First-principles data

Hf3O30Pb10Sn7 [R3, No. 146]
functional: r2SCAN+rVV10
ρ: 9.55 g/cc
energy above the convex hull of competing phases: 26 meV per atom

As6BeZn8 [P21, No. 4], temperature: 300
functional: Boltzmann equation in the hybrid HSE06
HSE06-BTE ⟨κl⟩ at 300 K: 1.61 W/mK
lowest principal lattice thermal conductivity (LTC) at 300 K from an HSE06 phonon BTE calculation: 1.55 W/mK
lattice thermal conductivity anisotropy ratio κ_max/κ_min at 300 K (BTE, HSE06): 1.07
mean fractional phonon linewidth ⟨Γ/ω⟩ at T = 300 K from HSE06: 5.0 %
HSE06 coherence fraction κC/(κP + κC) at 300 K: 22 %

AgOs3Re2 [P-6m2, No. 187]
functional: r2SCAN+rVV10
elastic shear modulus: 152 GPa
modulus of elasticity: 392 GPa

C4CdN8Zn3 [C2, No. 5]
functional: an optimally tuned hybrid with spin-orbit coupling
theoretical energy band gap: 5.5 eV

Tl2CdSnS4 [I-42m]
functional: DFT-HSE06
theoretical energy band gap: 1.5 eV

cesium selenate (Cs2SeO4) [Pnma, No. 62]
functional: DFT-HSE06
mean atomic volume: 23 Å3/atom
observed: volume 21.58 Å³/atom (diffraction)

Ge3Y2 [Fmmm, No. 69]
functional: DFT-r2SCAN
photon-energy span of the hyperbolic band: 0.00 eV
metric chroma (C*): 2
L* value: 75
CIELAB red–green component: 0.00
CIELAB b*: 2
minimum plasma energy over polarizations: 2.29 eV

PtSi2 [Pa-3, No. 205]
functional: DFT-r2SCAN
total magnetic moment per atom: 0.0 μ_B/atom

CMo2S2 [R-3m, No. 166]
functional: r2SCAN+rVV10
formation energy from the elements: -0.6 eV/atom

copper antimony ditelluride (CuSbTe2) [R-3m, No. 166]
functional: r2SCAN+rVV10
mean atomic volume: 28 Å3/atom

In2Ti5O12 [C2/m]
functional: revTPSS
total magnetic moment per atom: 0.0 μ_B/atom

Ga2Se5 [I4/m, No. 87]
functional: DFT-HSE06
formation energy from the elements: -0.4 eV/atom

La2O10SSe2 [C2/c, No. 15], temperature: 300
functional: Boltzmann equation in the hybrid HSE06
HSE06-BTE ⟨κl⟩ at 300 K: 1.14 W/mK
lowest principal lattice thermal conductivity (LTC) at 300 K from an HSE06 phonon BTE calculation: 1.00 W/mK
lattice thermal conductivity anisotropy ratio κ_max/κ_min at 300 K (BTE, HSE06): 1.34
mean fractional phonon linewidth ⟨Γ/ω⟩ at T = 300 K from HSE06: 4.4 %
HSE06 coherence fraction κC/(κP + κC) at 300 K: 32 %

Na4OPt2 [I4/mmm, No. 139], (110) face
functional: DFT-r2SCAN
electron work function: 2.1 eV

LiFeAl4O8 [F-43m]
functional: r2SCAN+U
ρ: 3.85 g/cc
energy above the convex hull of competing phases: 36 meV per atom

(NH3OH)N5·2H2O [P21/c, No. 14]
functional: HSE06+D3
theoretical energy band gap: 7.4 eV

CCa4OPb2Tm2 [P4/mmm, No. 123], (110) face
functional: DFT-r2SCAN
surface energy per unit area: 1.1 J/m^2

AlF6Tl [Fm-3m, No. 225]
functional: HSE06 with spin-orbit coupling where it matters, at 300 K
electron density-of-states effective mass (HSE06): 0.55 m_e

NaIn5Te8 [I-4m2], temperature: 600, bands: hse06, carriers: holes, doping: 19
functional: strained cells' stresses (r2SCAN+rVV10)
longitudinal elastic stiffness given to AMSET: 38 GPa

CdNaSb [Pnma, No. 62], (010) face
functional: DFT-r2SCAN
surface energy per unit area: 0.4 J/m^2

beta-boron oxide [Cmc21, No. 36]
functional: DFT-r2SCAN
ρ: 3.10 g/cc
atomisation energy per atom: 6.71 eV/atom
observed: density 3.11 g/cm³ (B2O3-II); B2O3 (phase not stated): cohesive energy 6.467 eV per atom (heats of formation)

NbO5Sb [Cmcm, No. 63]
functional: DFT-HSE06
total magnetic moment per atom: 0.0 μ_B/atom

LuSe2 [P4/nmm, No. 129]
functional: r2SCAN, for the best-conducting or the mean polarisation
remark: above a zero of ε1 at 2.38 eV that is too damped to count
lowest plasmon energy for the most conductive or the average polarisation: 18.91 eV

F4Ga2O [P21/c, No. 14]
functional: DFT-r2SCAN
ρ: 5.15 g/cc
energy above the convex hull of competing phases: 35 meV per atom
atomisation energy per atom: 4.39 eV/atom